## tetragonal PdPb2 in I4/mcm, No. 140
MACE-MPA-0 (machine-learned potential) results
atomic volume: 24.3 Å³/atom
lab value: volume 22.95 Å³/atom (diffraction)

## hexagonal Cr3Te2Se in P-6m2, No. 187, (11-20) surface, 7.6 Å thick
DFT (PBEsol) results
workfunction: 4.30 eV

## cubic CaSn3Se3S in Pm-3m, No. 221
MACE-MPA-0+D3(BJ) (machine-learned potential) results
bulk modulus B: 54 GPa

## orthorhombic ordered Ta0.5Nb0.5P in Imm2, No. 44, neutral P vacancy (V_P) (next to 4 Nb and 2 Ta), 36-atom host supercell, chemical potentials taken from the elemental phases
PET-OMat-S (machine-learned potential) results
formation energy: 4.09 eV

## HfSSe in P2/m, sheet, 2 layers
PBE+D3(BJ) results
cleavage energy E_cl: 0.42 J m-2

## trigonal AlIn2Ga3Sb6 in P31m, No. 157
PET-OMAD-S (machine-learned potential) results
VRH shear modulus G: 22.58 GPa
Young's modulus (Voigt–Reuss–Hill average): 58.02 GPa
ω_max(Γ) of the simulation cell: 304.6 cm-1
mixing energy relative to InGaSb2 and AlGaSb2 in the P3m1 structure: -2.281 meV per atom
Poisson's ratio (Voigt–Reuss–Hill average): 0.285
empirical-model Hv: 3.409 GPa

## VMoN2 in P63/mmc, Ni substituting for V, 1 in 8
DFT (PBE) results
a-axis length: 2.804 Å
c: 11.01 Å
avg. dopant–NN distance (6 neighbors): 2.157 Å
volumetric strain based on volume per atom: 0.534 %

## ordered MgI0.75Br1.25, 2D form
TPSS results
EA: 2.39 eV

## orthorhombic Na5LiC6 in Imm2, No. 44, (010) surface, 18.2 Å thick
r2SCAN meta-GGA results
VBM depth below vacuum: 4.90 eV

## CaCdCl4 in C2/m
PBE+D3(BJ) results
remark: doubtful
hole effective mass (harmonic mean over directions): 1.566 m_0

## half-Heusler YAuPb, neutral antisite Y on the Pb sublattice (Y_Pb), simulation box of 24 atoms
DFT (PBE) results
remark: doubtful
density of states within about 0.4 eV of the Fermi energy: 0.290 states/eV per atom

## Ge2CO2 in I-4m2
MACE-MPA-0+D3(BJ) (machine-learned potential) results
atomic volume: 12.4 Å³/atom